DFT results

1. 4H-Ag (P6$_{3}$/mmc, #194): PBEsol second-order elastic constant C$_{13}$ 84.09 GPa, second-order elastic constant C$_{33}$ 193.1 GPa, second-order elastic constant C$_{44}$ 31.86 GPa
2. scandium indium nitride (Sc$_{3}$InN$_{4}$) (R$\bar{3}$m, #166): r2SCAN second-order elastic constant C$_{13}$ 96.61 GPa, second-order elastic constant C$_{33}$ 414.5 GPa, second-order elastic constant C$_{44}$ 118.3 GPa, ν$_{H}$ 0.226, aggregate compressional wave velocity V$_{P}$ 8.496 km s⁻¹, v$_{t}$ (polycrystal) 5.056 km s⁻¹
3. In$_{2}$SeS (P$\bar{3}$m1, #164): PBE+D3(BJ) second-order elastic constant C$_{13}$ 13.37 GPa, second-order elastic constant C$_{33}$ 37.11 GPa, second-order elastic constant C$_{44}$ 9.29 GPa, ν$_{H}$ 0.275
4. YHfC2 (R-3m): PBEsol second-order elastic constant C$_{13}$ 115.1 GPa, second-order elastic constant C$_{33}$ 327.0 GPa, second-order elastic constant C$_{44}$ 131.9 GPa, ν$_{H}$ 0.238, aggregate compressional wave velocity V$_{P}$ 6.214 km s⁻¹, v$_{t}$ (polycrystal) 3.645 km s⁻¹
5. Al$_{3}$As$_{2}$Sb (I$\bar{4}$m2, #119): PBEsol second-order elastic constant C$_{13}$ 49.10 GPa, second-order elastic constant C$_{33}$ 95.04 GPa, second-order elastic constant C$_{44}$ 44.59 GPa
6. indium gallium aluminum antimonide (InGaAlSb$_{3}$) (P3m1, #156): PBEsol (remark: doubtful) second-order elastic constant C$_{13}$ 26.65 GPa, second-order elastic constant C$_{33}$ 94.52 GPa, second-order elastic constant C$_{44}$ 22.54 GPa
7. Al$_{2}$AsSb (P3m1, #156): PBEsol second-order elastic constant C$_{13}$ 32.88 GPa, second-order elastic constant C$_{33}$ 120.8 GPa, second-order elastic constant C$_{44}$ 29.03 GPa, ν$_{H}$ 0.270, empirical-model Hv 4.999 GPa, aggregate compressional wave velocity V$_{P}$ 5.117 km s⁻¹
8. hcp Al (P63/mmc): LDA second-order elastic constant C$_{13}$ 54.12 GPa, second-order elastic constant C$_{33}$ 116.8 GPa, second-order elastic constant C$_{44}$ 12.77 GPa, ν$_{H}$ 0.370, aggregate compressional wave velocity V$_{P}$ 6.174 km s⁻¹, v$_{t}$ (polycrystal) 2.802 km s⁻¹ [lab value: Al (Fm-3m): longitudinal speed of sound = 6420 m/s (298 K, rolled); Al (fcc, Fm-3m): Poisson's ratio = 0.33; Al (phase not stated): transverse speed of sound = 3.04 km/s (rolled, isotropic)]
9. intermetallic NiCu$_{2}$Li (P4/mmm, #123): LDA second-order elastic constant C$_{13}$ 134.4 GPa, second-order elastic constant C$_{33}$ 169.2 GPa, second-order elastic constant C$_{44}$ 102.2 GPa, ν$_{H}$ 0.335, aggregate compressional wave velocity V$_{P}$ 5.293 km s⁻¹, v$_{t}$ (polycrystal) 2.637 km s⁻¹
10. indium gallium selenide (InGaSe$_{2}$) (R3m, #160): PBE+D3(BJ) second-order elastic constant C$_{13}$ 12.58 GPa, second-order elastic constant C$_{33}$ 35.68 GPa, second-order elastic constant C$_{44}$ 10.48 GPa, ν$_{H}$ 0.255
11. B6As5N (P31m): GFN1-xTB (tight binding) second-order elastic constant C$_{13}$ 46.15 GPa, second-order elastic constant C$_{33}$ 461.4 GPa, second-order elastic constant C$_{44}$ 122.4 GPa, ν$_{H}$ 0.174, aggregate compressional wave velocity V$_{P}$ 8.434 km s⁻¹, v$_{t}$ (polycrystal) 5.301 km s⁻¹
12. Hf$_{2}$N$_{2}$S (P6$_{3}$/mmc, #194): PBE second-order elastic constant C$_{13}$ 98.82 GPa, second-order elastic constant C$_{33}$ 273.3 GPa, second-order elastic constant C$_{44}$ 78.74 GPa, ν$_{H}$ 0.306, aggregate compressional wave velocity V$_{P}$ 5.282 km s⁻¹, v$_{t}$ (polycrystal) 2.791 km s⁻¹
13. silver aluminum gallium sulfide (Ag$_{2}$AlGaS$_{4}$) (I$\bar{4}$, #82): PBE second-order elastic constant C$_{13}$ 53.14 GPa, second-order elastic constant C$_{33}$ 76.08 GPa, second-order elastic constant C$_{44}$ 26.14 GPa
14. 1T-PtSe2 (P-3m1), on the lattice of PtS2: r²SCAN+rVV10 second-order elastic constant C$_{13}$ 72.67 GPa, second-order elastic constant C$_{33}$ 64.03 GPa, second-order elastic constant C$_{44}$ 52.06 GPa, ν$_{H}$ 0.299 [lab value: PtSe2 (layered, P-3m1): C33 = 31.8 GPa (film, low-frequency Raman and coherent phonon spectroscopy)]
15. Sc2Ge2Te5 (P-3m1): rVV10 second-order elastic constant C$_{13}$ 20.49 GPa, second-order elastic constant C$_{33}$ 54.99 GPa, second-order elastic constant C$_{44}$ 16.96 GPa
16. HgZnSiSe$_{4}$ (I$\bar{4}$, #82): PBE second-order elastic constant C$_{13}$ 26.70 GPa, second-order elastic constant C$_{33}$ 46.21 GPa, second-order elastic constant C$_{44}$ 24.54 GPa
17. Li$_{6}$SbBi (R$\bar{3}$m, #166): PBE second-order elastic constant C$_{13}$ 0.32 GPa, second-order elastic constant C$_{33}$ 90.60 GPa, second-order elastic constant C$_{44}$ 21.05 GPa, ν$_{H}$ 0.184, aggregate compressional wave velocity V$_{P}$ 3.872 km s⁻¹, v$_{t}$ (polycrystal) 2.409 km s⁻¹
18. intermetallic Li$_{2}$Pt (P6/mmm, #191), on the lattice of Li2Zn: PBEsol second-order elastic constant C$_{13}$ 21.79 GPa, second-order elastic constant C$_{33}$ 278.0 GPa, second-order elastic constant C$_{44}$ 6.10 GPa, ν$_{H}$ 0.324
19. intermetallic CoAgAl$_{2}$ (P4/mmm, #123): PBEsol second-order elastic constant C$_{13}$ 115.4 GPa, second-order elastic constant C$_{33}$ 152.8 GPa, second-order elastic constant C$_{44}$ 78.15 GPa, maximum atom-resolved spin moment 0.502 μ_B
20. tantalum nitride (TaN) (P6$_{3}$/mmc, #194): PBE second-order elastic constant C$_{13}$ 170.1 GPa, second-order elastic constant C$_{33}$ 634.1 GPa, second-order elastic constant C$_{44}$ 208.7 GPa
21. intermetallic Li$_{2}$Zn (P6/mmm, #191): LDA second-order elastic constant C$_{13}$ 11.84 GPa, second-order elastic constant C$_{33}$ 114.8 GPa, second-order elastic constant C$_{44}$ 11.76 GPa, ν$_{H}$ 0.262, aggregate compressional wave velocity V$_{P}$ 4.623 km s⁻¹, v$_{t}$ (polycrystal) 2.627 km s⁻¹
22. Mg$_{3}$S$_{2}$Te (P3m1, #156): PBE second-order elastic constant C$_{13}$ 28.85 GPa, second-order elastic constant C$_{33}$ 81.18 GPa, second-order elastic constant C$_{44}$ 13.21 GPa, ν$_{H}$ 0.337, aggregate compressional wave velocity V$_{P}$ 4.941 km s⁻¹, v$_{t}$ (polycrystal) 2.448 km s⁻¹
23. In2AlGaO6 (R3): PBE second-order elastic constant C$_{13}$ 85.60 GPa, second-order elastic constant C$_{33}$ 230.8 GPa, second-order elastic constant C$_{44}$ 67.80 GPa, ν$_{H}$ 0.290, aggregate compressional wave velocity V$_{P}$ 6.494 km s⁻¹, v$_{t}$ (polycrystal) 3.530 km s⁻¹
24. MgZnGe$_{2}$O$_{6}$ (R3, #146): r²SCAN+rVV10 second-order elastic constant C$_{13}$ 97.86 GPa, second-order elastic constant C$_{33}$ 300.5 GPa, second-order elastic constant C$_{44}$ 65.35 GPa, ν$_{H}$ 0.298, aggregate compressional wave velocity V$_{P}$ 7.481 km s⁻¹, v$_{t}$ (polycrystal) 4.014 km s⁻¹